Simulation summary

CuCrS₂ (P6₃mc, No. 186) by hybrid DFT (HSE06) => calculated least direct gap 2.22 eV, density 4.51 g/cm³ [measured: CuCrS2 (R3m): smallest direct gap 1.21 eV (nanostructure, UV-vis-NIR absorption)]
Ga₃SbAs₂ (I4̄m2, No. 119) by r2SCAN+rVV10 => calculated least direct gap 0.11 eV
Zn₄BeO₅ (R3̄m, No. 166) by DFT (r2SCAN) => calculated least direct gap 1.69 eV
Sr₄SnO₅ (P2₁, No. 4) by DFT (r2SCAN) => calculated least direct gap 2.48 eV
BiNbReO₆ (Pna2₁, No. 33) by hybrid DFT (HSE06) => calculated least direct gap 2.39 eV, density 8.34 g/cm³, energy above competing phases 60 meV/atom
AuBO₂ (R3̄c, No. 167) by DFT (r2SCAN) => calculated least direct gap 2.44 eV
Ag4TeO5 (P-1) by hybrid DFT (HSE06) => calculated least direct gap 1.02 eV
MgW₃O₈ (C2/m, No. 12) by r2SCAN+U => calculated least direct gap 1.16 eV
SO₂F₂ (Fmm2, No. 42) by hybrid DFT (HSE06) => calculated least direct gap 8.46 eV
LiZn₂InTe₄ (I4̄, No. 82) by hybrid DFT (HSE06) => calculated least direct gap 1.85 eV, density 5.14 g/cm³, energy above competing phases 7 meV/atom
Mg2ZrB4O10 (Pc) by hybrid DFT (HSE06) => calculated least direct gap 5.58 eV
Cs₇Sn₇SbSe₁₂ (R3, No. 146) by hybrid DFT (HSE06) => calculated least direct gap 1.85 eV, calculated band gap with spin-orbit coupling 1.69 eV
ZnGaAlSe₄ (I4̄, No. 82) by hybrid DFT (HSE06) => calculated least direct gap 2.80 eV
SrTa3O6 (Immm) by r2SCANh => calculated least direct gap 0.45 eV, density 9.74 g/cm³, energy above competing phases 63 meV/atom
MnInO2(BO3) (P21/c) by r2SCAN+U => calculated least direct gap 1.43 eV
BaSr2O3 (P-3m1) by hybrid DFT (HSE06) => calculated least direct gap 4.15 eV
Zr₃Ni₄Bi₄ (I4̄2m, No. 121) by hybrid DFT (HSE06) => calculated least direct gap 1.27 eV, calculated band gap with spin-orbit coupling 0.58 eV
CsRbAu₂ (R3̄m, No. 166) by hybrid DFT (HSE06) => calculated least direct gap 2.56 eV, calculated band gap with spin-orbit coupling 2.50 eV
Zn₉Be₂Mn₂As₂Te₁₀ (P3m1, No. 156) by hybrid DFT (HSE06) => calculated least direct gap 0.43 eV
Chinese purple (BaCuSi₂O₆) (I4₁/acd, No. 142) by hybrid DFT (HSE06) => calculated least direct gap 4.25 eV
Zn₂TeSe (Pna2₁, No. 33) by r2SCAN+rVV10 => calculated least direct gap 1.87 eV [measured: ZnSe0.5Te0.5 (alloy, F-43m): band gap 2.3 eV]
LuMnSiO₅ (C2/c, No. 15) by hybrid DFT (HSE06) => calculated least direct gap 3.83 eV, calculated band gap with spin-orbit coupling 3.61 eV
Ru₂WO₆ (I4₁/amd, No. 141) by DFT (r2SCAN) => calculated least direct gap 0.54 eV
CuMnSc2O5 (P-6m2) by r2SCAN+U => calculated least direct gap 1.48 eV
CrSnSeO₄ (P1, No. 1) by r2SCAN+U+rVV10 => calculated least direct gap 1.74 eV
La₂MoO₆ (P3̄, No. 147) by hybrid DFT (HSE06) => calculated least direct gap 3.73 eV, calculated band gap with spin-orbit coupling 3.41 eV [measured: La2MoO6 (I-42m): band gap 3.65 eV (powder, absorption edge from reflection spectrum)]
NiAlO₂(OH)₂ (Pmc2₁, No. 26) by r2SCAN+U => calculated least direct gap 0.62 eV
Sb(SO₄)F₃ (P2₁2₁2₁, No. 19) by hybrid DFT (HSE06) => calculated least direct gap 5.03 eV
Ge₂SiO₆ (I4̄2d, No. 122) by hybrid DFT (HSE06) => calculated least direct gap 6.39 eV, density 3.11 g/cm³, energy above competing phases 16 meV/atom
Ag₂GaAlO₄ (Pc, No. 7) by DFT (r2SCAN) => calculated least direct gap 1.19 eV
PtGa2SiS6 (C2/c) by r2SCAN+rVV10 => calculated least direct gap 2.36 eV
CoZrRuO₆ (P2₁/c, No. 14) by r2SCAN+U => calculated least direct gap 0.55 eV